First-principles data

Crystal  Symmetry  Case  Theory  Result  experiment
TiWN  P2/m, #10  -  r2SCAN+SOC  density of states within about 0.2 eV of the Fermi level 0.538 states/eV per atom  -
Ti5Si  R32  -  r2SCAN+D3(BJ)-ATM  density of states within about 0.2 eV of the Fermi level 0.789 states/eV per atom  -
Sc₄S  R3̄m, #166  at p = 1 GPa  PBEsol  density of states within about 0.2 eV of the Fermi level 1.301 states/eV per atom  -
Mo  Im3̄m, #229  (111)-plane biaxial strain: +1.6%, cell clamped out of plane  OFR2  density of states within about 0.2 eV of the Fermi level 0.616 states/eV per atom; mean Fermi velocity 7.793 10⁵ m/s; Drude plasma energy (mean over directions) 8.335 eV; Drude plasma energy (in the basal plane) 8.340 eV; Drude plasma energy (along c) 8.324 eV; resistivity times mean free path, ρλ (mean over directions) 6.303 10⁻¹⁶ Ω m²  Mo (Im-3m): product of resistivity and mean free path = 6.2 10⁻¹⁶ Ω m² (film, 295 K, by Fuchs' model, Fuchs-Sondheimer fit of resistivity against thickness); unstrained Mo (Im-3m): plasma energy = 7.2 eV (295 K, Drude fit), plasma energy = 5.78 eV (from infrared Drude fit, optical), plasma energy = 7.46 eV (Drude fit by eye to infrared optical constants)
CoPtSi  P4/nmm, #129  -  vdW-DF-cx  density of states within about 0.2 eV of the Fermi level 0.783 states/eV per atom  -
Au₂SbTe  P6̄m2, #187  in the Cu₂SbTe lattice  LDA (VWN)  density of states within about 0.2 eV of the Fermi level 0.338 states/eV per atom  -
Zn₂BaGeAs  I4mm, #107  -  vdW-DF3-opt2  density of states within about 0.2 eV of the Fermi level 0.373 states/eV per atom  -
PtLaZn  P4/nmm, #129  -  r²SCAN  density of states within about 0.2 eV of the Fermi level 0.608 states/eV per atom; Drude plasma energy (mean over directions) 4.495 eV; Drude plasma energy (in the basal plane) 5.186 eV; Drude plasma energy (along c) 2.614 eV; resistivity times mean free path, ρλ (mean over directions) 13.92 10⁻¹⁶ Ω m²; resistivity times mean free path, ρλ (in the basal plane) 10.60 10⁻¹⁶ Ω m²  -